Within HSE03, a 2D sheet of BeSiCS (remark: doubtful) is found to have an ionisation energy of 5.3 eV.
HfSn₄S₁₀ [No. 12] was studied in DFT-LDA (remark: doubtful), where its electron effective mass m* equals 0.65 m_e.
Within r2SCAN meta-GGA, a neutral O vacancy (site 2 of 2) in ordered Mg₀.₅Zn₀.₅O [No. 26] (pure-element reservoirs, 32-atom supercell) is found to have a defect formation energy of 5.1 eV.
Within SevenNet-l3i5 (machine-learned potential), a neutral Pt-on-Se antisite (next to 3 Hf) in HfPtSe4 [P-3m1] (24-atom cell, from the pure elements) (remark: doubtful: it includes the strain energy of another functional's geometry) is found to have a defect formation energy of 2.0 eV.
Cd substituting for Ga in a sheet of InGaS2 (1 in 9) was studied in r2SCAN meta-GGA, where its calculated widest band gap in the vicinity of the Fermi level equals 1.481 eV and its calculated E_gap (HOMO-LUMO) equals 0.581 eV.
Within DFT-LDA, a neutral Si vacancy in tetragonal tungsten disilicide [No. 139] (simulation box of 27 atoms) is found to have a DOS within ~0.4 eV of EF of 0.336 states/eV per atom.
Within DFT (PBE), HfTiNi2Sn2 [Pmn21] is found to have a polycrystalline shear wave velocity of 2.870 km s⁻¹ and an elastic Debye temperature θD of 359.9 K.
Within SevenNet-0 (machine-learned potential), a (001) slab of clinocervantite (antimony tetroxide) (d_slab = 9.1 Å) is found to have a surface energy γ of 1.2 J/m2.
Within MACE-MPA-0 (machine-learned potential), a neutral Al interstitial in ScAlN2 [R3m] (28-atom cell, from the pure elements) is found to have a defect formation energy of 1.9 eV.
Within DFT-LDA, a (100) slab of TaTiRu₂ [No. 51] (d_slab = 8.8 Å) is found to have a DOS within ~0.2 eV of EF of 0.620 states/eV per atom.
Within DFT (PBEsol), Nb₂MoN₃ [No. 187] is found to have an a of 2.911 Å and a unit cell dimension c of 8.501 Å.
A neutral Sb-on-Te antisite (site 1 of 4) in PbSb4Te7 [P-3m1] (36-atom cell, from the pure elements) was studied in DFT (PBEsol) (remark: doubtful: it includes the strain energy of another functional's geometry), where its defect formation energy equals 0.7 eV.
Within DFT (PBE), a (110) slab of NbMoCr₂N₂ [No. 99] (d_slab = 8.5 Å) (remark: doubtful) is found to have a surface energy γ of 1.8 J/m2.
A (010) slab of InGaAlP₃ [No. 8] (d_slab = 4.0 Å) was studied in PBE0@PBE, where its EA equals 3.0 eV.
A (010) slab of ordered Zr₀.₅Ti₀.₅N [No. 12] (d_slab = 14.0 Å) was studied in DFT-LDA (remark: doubtful: it includes the strain energy of another functional's geometry), where its surface energy γ equals 3.0 J/m2.
A slab model of the (100) surface of LaZnSbO (roughly 8 angstroms thick, using the ordered phase's crystallographic axes, outermost antimony atoms replaced by phosphorus) was studied in HSE06 hybrid DFT, where its calculated lowest direct band-gap energy E_dir equals 1.407 eV.
A (111) slab of cesium hexachlorostannate [No. 225] (d_slab = 11.5 Å) was studied in DFT-LDA, where its calculated lowest direct band-gap energy E_dir equals 2.587 eV. Measurements on bulk Cs2SnCl6 (cubic vacancy-ordered double perovskite, Fm-3m) find an optical gap of 3.97 eV (powder, UV-visible reflectance/absorption).
A neutral Ta vacancy (site 2 of 2) in Ta2WMoS8 [Pmm2] (24-atom cell) was studied in DFT (PBE), where its DOS within ~0.4 eV of EF equals 0.530 states/eV per atom.
A (101̄0) slab of NbMo₂ [No. 164] (d_slab = 11.6 Å) was studied in WC, where its DOS within ~0.2 eV of EF equals 0.775 states/eV per atom.
Within DFT (PBEsol), a (112̄0) slab of In₃AsSb₂ [No. 164] (d_slab = 8.2 Å) is found to have a surface energy γ of 0.5 J/m2.
Within DFT (PBEsol), YGe₂TaO₈ [No. 82] (remark: doubtful) is found to have an average distance from Ge to its 4 nearest neighbors of 1.782 Å.
Within DFT (PBEsol), SnGeSeTe [No. 26] is found to have an orientationally averaged effective hole mass (harmonic average) of 0.256 m_e.
Within PET-OMat-S (machine-learned potential), PdNiGe₂ [No. 11] is found to have a G_VRH of 44.65 GPa and an E_Hill of 119.6 GPa.
An As-on-Ge substitution (next to 1 Ge and 3 Si) in GeSi₂ [No. 1] (site fraction 1/8) was studied in r2SCAN meta-GGA (remark: doubtful: it includes the strain energy of another functional's geometry), where its substitution energy equals 0.5 eV.
Within DFT (PBE), CsCl-type ScCu is found to have an a of 3.255 Å, a crystallographic density Dx of 5.225 g/cm^3, an average distance from each atom to its closest neighbor of 2.819 Å and a separation of the closest pair of atoms of 2.819 Å. In the lab, it shows a = 3.256 Å (diffraction).
A (100) slab of ordered Zr₀.₅Ti₀.₅O₂ [No. 119] (d_slab = 3.9 Å) was studied in DFT (PBE), where its average distance from each atom to its closest neighbor equals 1.912 Å, its height difference between the highest and lowest nuclei in the film equals 3.254 Å and its separation of the closest pair of atoms equals 1.794 Å.
Within DFT (PBE), a Ti-on-vanadium substitution in zinc metavanadate [No. 5] (site fraction 1/8) is found to have an a of 10.34 Å, a lattice parameter b of 3.671 Å, a unit cell dimension c of 6.939 Å, an average bond length at the dopant site (2 nearest neighbors) of 1.782 Å and a volume change per atom of 2.317 %.
Within r2SCAN+D3(BJ)-ATM, a 2D sheet of NbMoSe₄ [No. 51] (4-layer stack) is found to have a cleaving energy of 0.4 J/m2.
Within vdW-DF, TiMoS4 [P-1] is found to have an atomic volume of 20 Å3/atom.
Within DFT (PBEsol), As substituting for P (site 1 of 3) in NaGe3P3 [Pmc21] (1 in 12) (remark: doubtful: it includes the strain energy of another functional's geometry) is found to have a substitution energy of 0.1 eV.
Within r2SCAN+rVV10, Hf₂ZrSTe₃Se₂ [No. 8] (remark: doubtful: it includes the strain energy of another functional's geometry) is found to have an E_mix (ref. Hf₂ZrSSe₅ and Hf₂ZrSTe₅, both Cm) of 6.269 meV/atom.
The (11-20) surface of wurtzite SiGe [P63mc] (3.9 Å film, hydrogen-capped) was studied in r2SCAN meta-GGA (remark: doubtful: it includes the strain energy of another functional's geometry), where its excess energy per unit surface area vs. the bulk and free H₂ molecules equals 0.230 J/m2.